{"formula": "Sc₂MnFeCoAl", "sg": "P2₁/m, No. 11", "case": "1/1 superlattice", "xc": "DFT (r2SCAN)", "remark": "doubtful: it includes the strain energy of another functional's geometry", "formation energy [eV per atom]": -0.25}
{"formula": "Co₃Pt", "sg": "P4/mmm, No. 123", "xc": "HSE12", "density of states within about 0.4 eV of the Fermi level [states/eV per atom]": 0.394, "spin polarisation near the Fermi level [%]": -52.42, "largest spin moment on one atom [μB]": 2.260}
{"formula": "ZrPdPtSiGe", "sg": "C222, No. 21", "case": "2/2 superlattice", "xc": "DFT (r2SCAN)", "density [g/cm³]": 9.875, "mean distance to the nearest neighbour [Å]": 2.495, "lattice constant a [Å]": 5.660, "lattice constant b [Å]": 10.17, "lattice constant c [Å]": 11.53, "mean distance from Si to its 5 nearest neighbours [Å]": 2.401}
{"formula": "Mn₂FeIr₂CoAl₂", "sg": "P4̄m2, No. 115", "xc": "r2SCAN+rVV10", "remark": "doubtful: it includes the strain energy of another functional's geometry", "formation energy [eV per atom]": -0.50}
{"formula": "In₂Ga₂P₂AsSb", "sg": "C2, No. 5", "case": "3/3 superlattice", "xc": "DFT-PBEsol", "volume [Å³ per atom]": 25.3}
{"formula": "cubic vanadium(IV) carbide", "expt.": "formation enthalpy = -101 kJ/mol (298 K)", "xc": "RPA@r2SCAN", "formation energy [eV per atom]": -0.47}
{"formula": "Mg4S2SeTe", "sg": "P-4m2", "xc": "AM05", "volume [Å³ per atom]": 26.7}
{"formula": "CaTlSeBr", "sg": "R3m, No. 160", "xc": "DFT (LDA)", "electron effective mass [electron masses]": 1.29}
{"formula": "Zr₂Sn₂S₅Se₂Te", "sg": "P3m1, No. 156", "case": "2/2 superlattice", "xc": "rev-vdW-DF2", "formation energy [eV per atom]": -0.95}
{"formula": "Zn₂VS₄", "sg": "I4̄, No. 82", "xc": "SevenNet-l3i5 (machine-learned potential)", "volume [Å³ per atom]": 21.5}
{"formula": "TaTiW₂", "sg": "Pmmm, No. 47", "case": "3/3 superlattice", "xc": "DFT-PBEsol", "density of states within about 0.4 eV of the Fermi level [states/eV per atom]": 1.127}
{"formula": "NdCo₂Cd", "sg": "Pmma, No. 51", "xc": "DFT-PBEsol", "density [g/cm³]": 8.810, "mean distance to the nearest neighbour [Å]": 2.523, "lattice constant a [Å]": 4.937, "lattice constant b [Å]": 4.000, "lattice constant c [Å]": 7.149, "mean distance from Cd to its 4 nearest neighbours [Å]": 2.785}
{"formula": "Cr₆CuPt", "sg": "Pm3̄, No. 200", "case": "1/1 superlattice", "xc": "hybrid DFT (HSE06)", "calculated band gap [eV]": 0.00}
{"formula": "CsAuSeS", "sg": "P2/m, No. 10", "case": "4/4 superlattice", "xc": "DFT (r2SCAN)", "volume [Å³ per atom]": 31.2}
{"formula": "TiW", "sg": "Pm3̄m, No. 221", "xc": "TM", "density of states within about 0.4 eV of the Fermi level [states/eV per atom]": 1.521}
{"formula": "CaTlSCl", "case": "2D sheet, 2L, parallel, top-layer Tl over bottom-layer Ca", "xc": "HSE12s", "calculated band gap [eV]": 1.44}
{"formula": "ScGaN₂", "sg": "Pmc2₁, No. 26", "xc": "MACE-MPA-0 (machine-learned potential)", "formation energy [eV per atom]": -1.06}
{"formula": "B1 yttrium(III) nitride", "expt.": "volume = 14.65 Å³/atom (diffraction)", "xc": "vdW-DF-cx", "volume [Å³ per atom]": 14.4}
{"formula": "Tl₂Ag₂SeS", "sg": "P4mm, No. 99", "case": "1/1 superlattice", "xc": "hybrid DFT (HSE06)", "onset of strong absorption (10 per μm) [eV]": 1.637, "reflectance at 589 nm [%]": 32.01, "refractive index at 589 nm": 3.512, "extinction coefficient at 589 nm": 0.551, "refractive index at 193 nm": 1.892, "extinction coefficient at 193 nm": 1.933}
{"formula": "vanadium(IV) selenide", "sg": "R3m, No. 160", "xc": "rev-vdW-DF2", "magnetic moment [μB per atom]": 0.12}
{"formula": "Fe₂CuCo₂NiCd₂", "sg": "P4̄m2, No. 115", "xc": "DFT-PBEsol", "density [g/cm³]": 9.373, "mean distance to the nearest neighbour [Å]": 2.556, "lattice constant a [Å]": 3.856, "lattice constant c [Å]": 6.871, "mean distance from Cd to its 12 nearest neighbours [Å]": 2.631}
{"formula": "TiAu₂", "sg": "I4/mmm, No. 139", "xc": "optPBE-vdW", "density of states within about 0.4 eV of the Fermi level [states/eV per atom]": 0.738, "spin polarisation near the Fermi level [%]": 27.83, "largest spin moment on one atom [μB]": 0.322}
{"formula": "Ca4AgAuO6", "sg": "C2/m", "case": "2 + 2 superlattice", "xc": "DFT (r2SCAN)", "density [g/cm³]": 5.658, "mean distance to the nearest neighbour [Å]": 2.203, "lattice constant a [Å]": 10.37, "lattice constant b [Å]": 4.652, "lattice constant c [Å]": 13.89, "β of the conventional cell [°]": 100.7}
{"formula": "Ag2ScInS4", "sg": "P2221", "case": "2 + 2 superlattice", "xc": "DFT (r2SCAN)", "volume [Å³ per atom]": 24.4}
{"formula": "W₂IrCo", "sg": "P4/mmm, No. 123", "xc": "TASK", "density of states within about 0.4 eV of the Fermi level [states/eV per atom]": 0.505}
{"formula": "LaCuAuGaGe", "sg": "Imm2, No. 44", "case": "1/1 superlattice", "xc": "DFT (r2SCAN)", "density of states within about 0.4 eV of the Fermi level [states/eV per atom]": 0.353}
{"formula": "SnGeSe₄", "sg": "I4̄, No. 82", "case": "1/1 superlattice", "xc": "MVS", "median energy of the optical transitions [eV]": 5.735}
{"formula": "La₂ScGaC", "sg": "P4/mmm, No. 123", "xc": "PBEsol+SOC", "density of states within about 0.4 eV of the Fermi level [states/eV per atom]": 0.708}
{"formula": "silicon(IV) selenide", "sg": "Ibam, No. 72", "xc": "HSE06+D3", "shear modulus (Hill average) [GPa]": 4.81, "Young's modulus (Hill average) [GPa]": 12.53, "Poisson's ratio (Hill average)": 0.302}
{"formula": "SnMgSeTe", "sg": "P6₃mc, No. 186", "xc": "SG4", "remark": "doubtful", "electron effective mass [electron masses]": 0.31}
{"formula": "VCoSi", "sg": "P63/mmc", "xc": "PET-OMat-S (machine-learned potential)", "elastic constant C44 [GPa]": 41.72, "highest zone-centre vibration of the computed cell [cm⁻¹]": 374.3, "Poisson's ratio (Hill average)": 0.360, "longitudinal speed of sound in a polycrystal [km/s]": 6.608, "transverse speed of sound in a polycrystal [km/s]": 3.093, "elastic Debye temperature [K]": 455.0}
{"formula": "MoWGe₄", "sg": "Cmme, No. 67", "case": "2/2 superlattice", "xc": "DFT (r2SCAN)", "calculated band gap [eV]": 0.00}